Simulation summary

- Al5Ga3O12 (Cm), temperature: 300, mass of: Ga, mass: 27.0: Boltzmann equation in PET-MAD, on a structure that the potential relaxed and DFT didn't, with Ga's mass set to 27 wave-like tunneling fraction of κL at room temperature from the Boltzmann transport equation with a machine learning potential and one element's atomic mass altered 2.92 %, MLP-BTE ratio of four-phonon to total scattering for heat-conducting modes at room temperature, with the mass of one atomic species altered 3.8 %, phonon mean free path at 50% cumulative lattice thermal conductivity at room temperature (BTE, machine-learning potential, one element's mass changed) 39.8 nm, lattice thermal conductivity along the a axis at room temperature from the Boltzmann transport equation using a machine learning interatomic potential, with the mass of one element altered 15.75 W/m-K, lattice thermal conductivity along the b axis at room temperature from the Boltzmann transport equation using a machine-learning potential with the atomic mass of one element changed 32.88 W/m-K, lattice thermal conductivity along the c axis at room temperature (BTE, machine-learning potential) with the atomic mass of one element changed 20.13 W/m-K
- Sc2NaAsS2 (R-3m): r2SCAN volume 20.6 A^3/atom
- Cu3AgO2 (I4_132): r²SCAN+U magnetic moment 0.00 μB/atom
- Ni2TiZr3 (Fd-3m): r2SCAN formation energy per atom -0.25 eV atom⁻¹
- Ti2ScNaO6 (P2_1/m): PBE0 formation energy per atom -3.16 eV atom⁻¹
- Lu2Mo4O15 (P21/c): HSE06 formation energy per atom -2.42 eV atom⁻¹
- Al2SrGe2As2 (R-3m): r²SCAN+rVV10 magnetic moment 0.00 μB/atom
- GeSi2As3 (C2/m): TASK computed direct–fundamental bandgap difference (TASK) 0.35 eV
- GaCoO3 (C2/m): r2SCAN computed band gap Eg 1.40 eV
- K2LiSi4As5Te2 (Cmc21): LDA bulk modulus K 34 GPa
- BeGeAs2 (I-42d), (211) surface: r²SCAN+rVV10 surface formation energy 1.16 J/m²
- nickel thiophosphate (NiPS3) (C2/m): HSE06 computed band gap Eg 2.94 eV [observed: band gap 1.6 eV]
- CuNa2O2 (Immm), temperature: 300: Boltzmann equation in PET-OMat, on a structure that the potential relaxed and DFT didn't mean ratio of phonon linewidth to phonon frequency at room temperature from the Boltzmann equation with MLIP force constants 3.53 %, relative coherence contribution to the lattice thermal conductivity at room temperature (BTE, machine-learned potential) 2.66 %, Γ_4ph/Γ_total of heat-carrying modes (300 K, BTE, ML potential) 13.4 %, mean free path above which phonons carry half of the heat at room temperature (Boltzmann transport, machine-learned potential) 19.3 nm
- TlPbZrTaO6 (Aem2), element: Zr: r²SCAN, harmonic min. optical phonon freq. at Γ (DFT-r2SCAN, neg. if imag.) 17 cm⁻¹, max. phonon frequency at q = 0 (r2SCAN, without NAC) 847 cm⁻¹, DFT (r2SCAN) frequency of the lowest-lying period-doubling lattice mode (imaginary taken as negative) 19 cm⁻¹, wavenumber of the largest imaginary mode at the r²SCAN level (written as negative, 0 if absent) 0 cm⁻¹, maximum phonon wavenumber at the r2SCAN level 847 cm⁻¹, average phonon frequency (r2SCAN) 277 cm⁻¹
- Ta4TiHfO8N4 (P2_1): HSE06 volume 10.6 A^3/atom
- Co4YLu (Immm): r2SCAN computed band gap Eg 0.00 eV
- Ge4SbAs7 (Pmc2_1): r²SCAN+rVV10 volume 24.6 A^3/atom
- zinc carbodiimide (ZnCN2) (I-42d): a fit to the RPA's screening (on r²SCAN's bands) range-separation parameter 1.33 Å⁻¹
- TaMoO4 (I41md): r²SCAN+U volume 12.0 A^3/atom
- GaHf2CN5 (P-6m2): r2SCAN formation energy per atom -1.02 eV atom⁻¹
- AuCaSi3(100) surface (I4mm): r2SCAN surface formation energy 0.78 J/m²
- FeNi2O4(310) surface (Fd-3m): r2SCAN surface formation energy 1.45 J/m²
- Sc4HO3 (Pm-3m): r2SCAN magnetic moment 0.15 μB/atom
- Mo7WO24 (R3): r²SCAN+U magnetic moment 0.00 μB/atom